Calculated properties

| Crystal | Space group | System | measured | Method | Remark | Calculated E_gap [eV] |
|---|---|---|---|---|---|---|
| TiMo2V | F-43m | - | - | AM05 | - | 0.00 |
| HfZr2S2Se4 | P3m1 | pressurized to 1.5 GPa | - | HISS | - | 1.21 |
| AsNbO4 | I4_1/a | - | - | hybrid DFT (HSE06) | - | 2.69 |
| Ga2AsBi | R3m | constrained to the Ga2AsSb lattice | - | DFT (PBEsol) | - | 0.00 |
| GaAlN2 | P-4m2 | +1.6% (001) biaxial strain | - | WC | - | 2.72 |
| Sc4Se3STe2 | C2 | -2% (010) biaxial strain | - | HSE03+SOC | - | 1.03 |
| Zr2CuAs4 | P-4m2 | -0.75% (001) biaxial strain | - | HISS | - | 0.00 |
| Sn2SiGe3 | P3m1 | - | - | PBEsol+SOC | - | 0.00 |
| Sr3Cu2O5 | Immm | - | - | PBEsol+DMFT | doubtful: the run may have ended in a false, metastable or unconverged electronic or spin state | 0.00 |
| wolframite-type MgWO4 | P2/c | - | band gap 4.06 eV (wolframite, monoclinic) | r2SCANh | - | 4.71 |
| Sr3PbO4 | I4mm | - | - | SCAN | - | 2.52 |
| Hf3InN4 | Pm-3m | - | - | hybrid DFT (HSE06) | - | 0.00 |
| PtPd2Si2 | P4/mbm | - | - | HSEsol+SOC | - | 0.00 |
| TaVNb2W2C6 | Amm2 | - | - | r2SCAN+rVV10 | - | 0.00 |
| Zn3SnSe4 | I-42m | - | - | hybrid DFT (HSE06) | - | 1.21 |
| Zn2Mg2SeTe3 | R3m | - | - | GW (G₀W₀@r2SCAN) | - | 2.80 |